Calculated properties

Ta2MoMn (space group P4/mmm)
functional: GGA-PBEsol
remark: without LO-TO splitting
top zone-centre optical mode: 276 1/cm

Pt2ZrSr (space group P4/mmm, tetragonal), (110) slab, thickness t = 12.0 Å
functional: rMS-RPBEl
remark: doubtful: it includes the strain energy of another functional's geometry
surface energy: 0.83 J/m²

SnCr4S8 (space group F-43m, cubic), (110) slab, thickness t = 10.6 Å
functional: DFT-LDA
total magnetic moment per atom: 0.82 Bohr magnetons per atom

PdGdSb2 (space group P4/nmm, tetragonal), (100) slab, thickness t = 8.8 Å
functional: r2SCAN meta-GGA
DOS within ~0.2 eV of EF: 0.615 states/eV per atom
near-EF spin polarization: 6.42 %
maximum spin magnetic moment on a single atom: 6.849 μ_B

In2AgNi (space group Imm2, orthorhombic), (010) slab, thickness t = 8.6 Å
functional: r2SCAN meta-GGA
nearest-neighbor distance averaged over all atoms: 2.632 Å
film thickness measured between the outermost atomic centers: 8.159 Å
shortest interatomic distance: 2.549 Å

TeS2 (space group C2), sheet, 1 layer
functional: HSE06+D3
cleaving energy: 0.17 J/m²

K2ICl (space group P4/mmm)
functional: GGA-PBEsol
shear modulus (VRH average): 7.50 GPa
Young's modulus (Voigt–Reuss–Hill average): 19.21 GPa
mixing energy relative to KCl and KI in the Fm-3m structure: 51.45 meV/atom
Poisson's ratio (Voigt–Reuss–Hill average): 0.281
longitudinal wave velocity of the polycrystalline aggregate: 3.028 km s⁻¹
vt (polycrystal): 1.672 km s⁻¹

Sn2NiLa6 (space group Fm-3m, cubic)
functional: r²SCAN+rVV10
E_f: -0.53 eV per atom

PtSnSe4 (space group P-3m1, trigonal), bismuth substitutional on selenium (Bi_Se) (site 4 of 4), sublattice concentration 1/24
functional: HISS
DOS within ~0.4 eV of EF: 0.172 states/eV per atom

Hf2MoRu (space group P4/mmm), Au substituting for Ru, 1 in 8
functional: r²SCAN+rVV10
substitution energy: 0.42 eV

PtNbSi (space group Pnma, orthorhombic), (010) slab, thickness t = 9.5 Å
functional: DFT-LDA
remark: doubtful: it includes the strain energy of another functional's geometry
surface energy: 2.69 J/m²

IrMnCl6 (space group C2, monoclinic), 2D sheet, 2L
functional: HLE17
maximum spin magnetic moment on a single atom: 4.331 μ_B

FeMnCaGe2 (space group I-4m2, tetragonal), (100) slab, thickness t = 5.8 Å
functional: GGA-PBEsol
DOS within ~0.2 eV of EF: 0.625 states/eV per atom
near-EF spin polarization: -16.47 %
maximum spin magnetic moment on a single atom: 2.816 μ_B

Ca5Ga (space group P4/mmm), (110) surface, 5.3 Å film
functional: vdW-DF3-opt2
DOS within ~0.2 eV of EF: 1.111 states/eV per atom

Tl3AsSe3 (space group R3m, rhombohedral)
functional: PET-OMAD-S (machine-learned potential)
average volume per atom: 27.8 Å^3/atom
experiment: volume 28.50 Å³/atom (diffraction)

ordered InSe0.5S0.5 (space group Pmn21, orthorhombic)
functional: MACE-MPA-0+D3(BJ) (machine-learned potential)
average volume per atom: 28.6 Å^3/atom